Within DFT (PBEsol), the (100) surface of BaAl2Te4 (space group I422) (16.9 Å film) is found to have an ionization potential of 5.40 eV.
A two-dimensional (2D) nanosheet of GaIn₃S₄ was studied in DFT-LDA (remark: doubtful), where its ionization potential equals 6.60 eV.
Within HSE06@PBE, the (010) surface of wolframite InTaO4 (space group P2/c) (11.6 Å film) is found to have an ionization potential of 8.26 eV.
the (110) ferroelectric NaNO₂ surface (8.9 Å thick film) was studied in r2SCAN meta-GGA, where its ionization potential equals 6.00 eV.
Within DFT (PBEsol), the (110) zincblende SiSn surface (H-passivated thin film, t = 12.7 Å) is found to have an ionization potential of 4.45 eV.
the (010) AuRbBr₃ surface (space group C2/m) (7.5 Å thick film) was studied in HSE06@PBE, where its ionization potential equals 7.32 eV.
the (112̄0) Al₂InP₃ surface (space group P3m1) (6.0 Å thick film) was studied in HSEsol, where its ionization potential equals 6.05 eV.
The (001) surface of baddeleyite-type TiO2 (space group P21/c) (7.5 Å film) was studied in DFT (PBE), where its ionization potential equals 7.64 eV. Measurements on TiO2 (P42/mnm) find an ionisation energy of 7.57 eV (single crystal, (001) face, UPS work function plus XPS valence-band edge).
the (110) chalcopyrite AlCuS₂ surface (space group I4̄2d) (5.7 Å thick film) was studied in PBE+D3, where its ionization potential equals 5.69 eV.
the (001) NbScO₄ surface (space group I4₁/a) (8.0 Å thick film) was studied in r2SCAN meta-GGA, where its ionization potential equals 7.91 eV.
Within DFT-LDA, the (0001) beta-Si₃N₄ surface (space group P6₃/m) (5.8 Å thick film) is found to have an ionization potential of 6.47 eV.
A two-dimensional (2D) nanosheet of BN (space group Fmm2) (thickness of 5 layers) was studied in LAK, where its ionization potential equals 5.92 eV.
Within r²SCAN+D4, the (112̄0) ZnHgTe₂ surface (space group R3m) (4.4 Å thick film) is found to have an ionization potential of 5.45 eV.
Within DFT (PBE), the (010) AlInN₂ surface (space group Pmc2₁) (11.5 Å thick film) is found to have an ionization potential of 5.17 eV.
Within DFT (PBEsol), the (110) surface of GaAlN2 (space group P4/mmm) (6.2 Å film) is found to have an ionization potential of 4.34 eV.
Within PBE+rVV10L, the (100) surface of cubic GeTe (space group Fm-3m) (18.0 Å film) is found to have an ionization potential of 4.29 eV.
the (100) Mg₃H₂Cl₄ surface (space group I4/mmm) (14.6 Å thick film) was studied in DFT (PBEsol), where its ionization potential equals 7.34 eV.
Within HSE06@PBE, the (001) NbLuO₄ surface (space group P2/c) (5.2 Å thick film) is found to have an ionization potential of 8.57 eV.
Within r2SCAN meta-GGA, the (100) InScY₂N₄ surface (space group I4̄m2) (9.6 Å thick film) is found to have an ionization potential of 3.70 eV.
Within DFT (PBEsol), the (100) SnGeO₄ surface (space group Pmn2₁) (7.7 Å thick film) is found to have an ionization potential of 6.66 eV.
Within r²SCAN+D3(BJ), a two-dimensional (2D) nanosheet of tolbachite (CuCl₂) (1 layer thick) is found to have an ionization potential of 7.10 eV.
Within HSE06@PBE, the (010) Zn₂SSe surface (space group Pmc2₁) (6.8 Å thick film) is found to have an ionization potential of 6.38 eV.
A two-dimensional (2D) nanosheet of BiSbSeTe₂ (space group P2/m) (thickness of 2 layers) was studied in MS2, where its ionization potential equals 4.94 eV.
Within PBE+D3, the (11-20) surface of GaAlSb2 (space group R3m) (8.7 Å film) is found to have an ionization potential of 4.70 eV.
A film with its surfaces parallel to the (110) planes of Ge₂N₂O (~9 Å thick) was studied in r2SCAN meta-GGA, where its ionization potential equals 7.12 eV.
the (112̄0) SnSi₂CGe₂ surface (space group P3m1) (7.5 Å thick film) was studied in DFT (PBE), where its ionization potential equals 4.58 eV.
The (110) surface of NbCoPb (space group F-43m) (10.6 Å film) was studied in DFT-LDA, where its ionization potential equals 4.53 eV.
A film with its surfaces parallel to the (112̄0) planes of In₂PSb (~9 Å thick ({110} of the parent cubic lattice), outermost Sb replaced by Bi) was studied in DFT (PBEsol), where its ionization potential equals 4.62 eV.
A sheet of ScGe2SbSe5 (space group P3m1) (1 layer) was studied in rev-vdW-DF2 (remark: doubtful), where its ionization potential equals 5.10 eV.
the (112̄0) InCuTe₂ surface (space group P3m1) (4.4 Å thick film) was studied in DFT (PBE), where its ionization potential equals 4.91 eV.
Within r2SCAN meta-GGA, the (112̄0) Sn₄GeSeTe₄ surface (space group R3m) (6.5 Å thick film) is found to have an ionization potential of 4.80 eV.
Within HSE03, the (11-20) surface of Pb2SnS2Te (space group P3m1) (6.5 Å film) is found to have an ionization potential of 4.57 eV.